Calculated properties

Calculations on the V4Fe5Ga (110) surface (#123) (film thickness 8.0 Å) with PBEsol yield a work function Φ of 4.7 eV. With r2SCAN, we obtain for the VIr8Ni2 (100) surface (#12) (film thickness 13.0 Å) a γ_surf of 2.8 J/m^2. Calculations on the MgCu2Se2 (10-11) surface (#166) (film thickness 10.0 Å) with PBEsol yield an electron affinity χ of 4.3 eV. Experiment gives undoped Ba3V2O8 (R-3m) a band gap of 3.8 eV (powder, diffuse reflectance). Calculations on vanadium-site Ge (Ge(V)) in palmierite-type barium orthovanadate (1-in-8 replacement) with PBEsol yield a calculated widest DOS gap near the Fermi level E_F of 3.656 eV and a calculated gap between the highest occupied and lowest unoccupied levels of 0.000 eV. Calculations on Ge-site Al (Al(Ge)) in CdSnGeO4 (#26) (1-in-4 replacement) with r2SCAN (remark: doubtful: it includes the strain energy of another functional's geometry) yield a substitution energy E_sub of -3.4 eV. Calculations on Ga-site Hg (Hg(Ga)) in V2Ni9Ga (#123) (1-in-4 replacement) with PBEsol yield a near-Fermi-level density of states (DOS, window half-width ≈ 0.4 eV) of 1.027 states/eV per atom and a maximum spin magnetic moment on a single atom of 0.000 μB. With HSE06, we obtain for a neutral Na-on-K antisite (Na(K)) (20-fold site) in K3NaP2O6F2 (#164) (28-atom supercell, referenced to the pure elements) (remark: doubtful: it includes the strain energy of another functional's geometry) a defect formation energy of 0.2 eV. Calculations on BaCaMgZn (#216) with optB88-vdW yield a near-Fermi-level density of states (DOS, window half-width ≈ 0.4 eV) of 0.826 states/eV per atom. With BLYP, we obtain for a neutral Br-site vacancy (V(Br)) in a sheet of scandium oxybromide (24-atom supercell) (remark: doubtful) an electron affinity χ of 3.7 eV. With PBEsol+DMFT, we obtain for a neutral Si-on-Se antisite (Si(Se)) (4-fold site) in ZrTiSi2Se2 (#99) (24-atom supercell) a highest long-lived on-site d-electron moment in the paramagnetic (PM) phase of 0.073 μB and a largest instantaneous d-shell moment m_inst of 1.581 μB. With r2SCAN+D3(BJ)-ATM, we obtain for In4Al3P6As (R3m) a calculated widest DOS gap near the Fermi level E_F of 1.459 eV and a calculated gap between the highest occupied and lowest unoccupied levels of 1.459 eV. Calculations on Li substituting for Mg in SrMg4Y3 (P4/mmm) (1 in 16) with r2SCAN+SOC yield a near-Fermi-level density of states (DOS, window half-width ≈ 0.4 eV) of 0.939 states/eV per atom. With HISS, we obtain for the AuZn4Ga (110) surface (#123) (film thickness 4.8 Å) a calculated electronic band gap of 0.0 eV. Calculations on F-site Cl (Cl(F)) (next to 6 F and 3 La) in lanthanum fluoride (#165) (1-in-54 replacement) with PBEsol yield a substitution energy E_sub of 3.0 eV. Calculations on Sc3SiSe (#11) with r2SCAN yield a V/N of 22 Å3/atom. Calculations on PtPdNi2Ge4 (Pm) with MACE-MPA-0 (machine-learned potential) yield a compression modulus of 122 GPa. With r2SCAN+SOC, we obtain for the (100) surface of Pt5Zn2Al (Pbam) (13.5 Å film) a near-Fermi-level density of states (DOS, window half-width ≈ 0.2 eV) of 0.450 states/eV per atom. Calculations on a neutral Ti-site vacancy (V(Ti)) in TiCu3Al2 (#194) (48-atom supercell, referenced to the pure elements) with PBEsol yield a defect formation energy of 2.5 eV. With WC, we obtain for CaLaAuCu (F-43m) a near-Fermi-level density of states (DOS, window half-width ≈ 0.4 eV) of 0.666 states/eV per atom. Calculations on MnAu6CdAg (#8) with PET-OMat-S (machine-learned potential) yield a shear sound speed (polycrystalline) of 1.303 km s⁻¹ and a θ_D from the mean sound velocity of 167.9 K. Calculations on a neutral B-on-As antisite (next to 3 Al and 1 In) in InAl2BAs4 (R3m) (32-atom cell, from the pure elements) with PBEsol (remark: doubtful) yield a defect formation energy of 2.2 eV. With r2SCAN, we obtain for the (110) surface of Ta2AuAl (P4mm) (6.0 Å film) (remark: doubtful) a near-Fermi-level density of states (DOS, window half-width ≈ 0.2 eV) of 0.601 states/eV per atom. With LDA, we obtain for substitutional Pb (Pb(Ni)) in face-centered cubic nickel (1-in-27 replacement) (remark: doubtful) a net spin magnetisation per cell of 13.65 μB. Calculations on BaVNiAsP (#20) with r2SCAN yield a V/N of 20 Å3/atom. With r2SCAN, we obtain for a neutral Au-on-Sn antisite (Au(Sn)) in Pd9AuSn2 (#123) (24-atom supercell) a near-Fermi-level density of states (DOS, window half-width ≈ 0.4 eV) of 0.786 states/eV per atom. With PET-OMat-S (machine-learned potential), we obtain for Li2CaAg2As2 (#166) a V/N of 19 Å3/atom. With HSE06, we obtain for Mo2VSe6 (#8) a maximum spin magnetic moment on a single atom of 1.323 μB. Calculations on the (110) surface of Rb2KOCl (Cmcm) (3.9 Å film) with PET-OMAD-S (machine-learned potential) yield a γ_surf of 0.2 J/m^2. With PBEsol, we obtain for the CaAl2Te4 (100) surface (#125) (film thickness 4.0 Å) a valence band maximum below the vacuum level of 5.5 eV. With r2SCAN+rVV10, we obtain for Sr2MnTeO6 (#87) (remark: not the ground state) a magnetization M of 0.5 μB/atom. With r2SCAN, we obtain for a neutral Al-site vacancy (V(Al)) in Ti2CoAl (#139) (32-atom supercell) (remark: doubtful) a maximum spin magnetic moment on a single atom of 1.217 μB. Calculations on the Sr2Pd (100) surface (#140) (film thickness 3.7 Å) with r2SCAN+D3(BJ)-ATM yield a near-Fermi-level density of states (DOS, window half-width ≈ 0.2 eV) of 0.580 states/eV per atom.